Calculated properties

According to rev-vdW-DF2, tetragonal B₄P₂AsSb (space group P-4m2, No. 115) has a volume of 13.8 Å³/atom.

According to DFT-LDA, trigonal Sr₂CdI₆ (space group P-31m, No. 162) (at 4.5 GPa) (remark: without LO-TO splitting) has a highest zone-center phonon frequency of 181 cm-1.

At the DFT-LDA level, orthorhombic Cr₂Mn (space group Cmcm, No. 63) shows a calculated band gap of 0.00 eV.

According to HSE06 hybrid DFT, triclinic Ti₂Ta₂Mo (space group P-1, No. 2) has a calculated band gap of 0.00 eV.

According to GGA-PBEsol, monoclinic CdZn₂SSe₂ (space group Cm, No. 8) (+2% uniaxial strain along [100]) has a calculated smallest direct gap of 0.920 eV.

At the rev-vdW-DF2 level, γ′-TaCo₃ shows a lowest optical phonon at the zone centre (negative if imaginary) of 168.6 cm⁻¹.

At the rVV10 level, monoclinic HfZrTiS₆ (space group Cm, No. 8) shows a formation energy of -1.60 eV/atom.

According to r2SCAN meta-GGA, orthorhombic ScTi₂N₃ (space group Immm, No. 71) has a formation energy of -2.02 eV/atom.

At the Stillinger-Weber (force field) level, Cd4STe3 (space group P3m1) shows a volume of 31.5 Å³/atom.

At the HISS level, monoclinic Ba₃In₂As₃P (space group C2, No. 5) (at 3 GPa) shows a volume of 29.7 Å³/atom.

At the HSE06 hybrid DFT level, rhombohedral In₃AlPAs₃ (space group R3m, No. 160) (+3% uniaxial strain along [1-100]) shows a mean transverse strain of -0.751 %.

According to HSE06 hybrid DFT, roquesite (copper indium sulfide) (+2% biaxial strain in the (001) plane) has a lattice constant a of 5.662 Å, a lattice constant c of 10.90 Å, a density of 4.609 g/cm³, a mean distance to the nearest neighbour of 2.392 Å, a shortest distance from Cu to its first shell of neighbours of 2.361 Å and a longest distance from Cu to its first shell of neighbours of 2.361 Å. Measurements on unstrained CuInS2 (chalcopyrite, I-42d) find a = 5.528, c = 11.08 Å (298 K) and a density of 4.71 g/cm³.

According to GGA-PBEsol, orthorhombic magnesium molybdate (space group Cmcm, No. 63) has a static dielectric constant of 7.0. In experiments on MgMoO4 (C2/m), the static permittivity is 7 (polycrystal, microwave measurement).

According to BEEF-vdW, HgAlSI (space group P3m1) has a mean electron effective mass of 0.31 m_e.

At the MACE-MPA-0 (machine-learned potential) level, Li2TlPO4 (space group I-42m) shows a lowest optical phonon at the zone centre (negative if imaginary) of 70.18 cm⁻¹.

According to HSE06 hybrid DFT, orthorhombic Al₄PAs₂Sb (space group Pmm2, No. 25) has a mean electron effective mass of 0.28 m_e.

At the SOGGA11 level, SrAgZn2Ga (space group Imm2) (on the lattice of SrMgZn2Ga) shows a calculated band gap of 0.00 eV.

According to GGA-PBEsol, rhombohedral La₂PtAl₃ (space group R-3m, No. 166) has a density of states within about 0.2 eV of the Fermi level of 0.543 states/eV per atom.

At the MS-B86bl level, tetragonal TiTaCo₂Ge₂ (space group P4mm, No. 99) (on the lattice of TiTaV2Ge2) shows a density of states within about 0.2 eV of the Fermi level of 0.689 states/eV per atom, a spin polarisation near the Fermi level of -24.90 % and a largest spin moment on one atom of 1.610 μB.

According to HSE06 hybrid DFT, KAgAlF6 (space group C2) has a density of states within about 0.2 eV of the Fermi level of 0.548 states/eV per atom.

According to GGA-PBEsol, tetragonal Hf₄NiAl (space group I422, No. 97) (remark: without LO-TO splitting) has a highest zone-center phonon frequency of 352 cm-1.

According to MN15, Zn2SnGeP4 (space group I-4) (+2.4% shear strain between [100] and [001]) has a calculated smallest direct gap of 3.132 eV.

At the r2SCAN meta-GGA level, CaHfO3 (space group R3c) shows a volume of 13.0 Å³/atom.

At the DFT-LDA level, cotunnite hafnium oxide (space group Pnma, No. 62) (+2.4% biaxial strain in the (001) plane, other dimensions held) shows an energy relative to the unstrained cell of 20.80 meV/atom and a mean in-plane stress, positive in tension of 13.85 GPa.